Calculated properties

Formula	Symmetry	Case	experiment	Method	Remark	Result
CGa2S	No. 160	under uniaxial strain of -1% in the [0001] direction	-	PBEsol	-	lowest zone-centre optic mode frequency (negative when imaginary) 97.55 cm^-1
CdTe	No. 194	-	-	MS2	-	density of states within about 0.2 eV of the Fermi energy 0.186 states/eV per atom; average v_F 4.386 10⁵ m/s
ordered Sc0.5Al0.5N	No. 123	-	-	PET-OMAD-S (machine-learned potential)	-	Voigt–Reuss–Hill shear modulus 173.7 GPa; Young's modulus (Voigt–Reuss–Hill average) 407.2 GPa; elastic constant C11 475.1 GPa; elastic constant C12 45.45 GPa; elastic constant C13 110.7 GPa; elastic constant C33 380.1 GPa
AuIn	No. 164	-	-	TPSS	doubtful	average v_F 8.605 10⁵ m/s
CrMoN2	No. 25	biaxially strained by -1% in the (001) plane	-	PBEsol	-	cell parameter a 2.678 Å; unit-cell edge length b 2.737 Å; lattice constant c 4.789 Å; ρ_calc 8.323 g/cm³; mean nearest-neighbour distance 2.063 Å; shortest N–neighbor distance in the first coordination shell 2.046 Å
SbTeTh	No. 129	biaxially strained by -1% in the (100) plane	-	PBEsol	-	atomic volume 28.7 A^3/atom
AlO6Sr2Ta	No. 123	-	-	PBE	-	hole conductivity effective mass (directional harmonic mean) 1.320 m0
Au	-	-	volume 16.88 Å³/atom (293 K, diffraction)	PBE	-	atomic volume 17.9 A^3/atom
C54 Al2Ru	-	under uniaxial strain of +2% in the [100] direction	-	PET-MAD-S 1.6 (machine-learned potential)	-	strain energy 5.016 meV atom⁻¹; σ (uniaxial, tension positive) 5.772 GPa
NiPSc	No. 216	-	-	r2SCAN	-	hole conductivity effective mass (directional harmonic mean) 0.294 m0
ordered Ge0.5Si0.5O2	No. 65	under uniaxial strain of +2% in the [100] direction	-	GW (G0W0@PBE)	-	calculated band gap E_g 5.39 eV
Bi5SbSe2Te7	No. 156	biaxially strained by +0.5% in the (0001) plane	-	rVV10	-	atomic volume 34.5 A^3/atom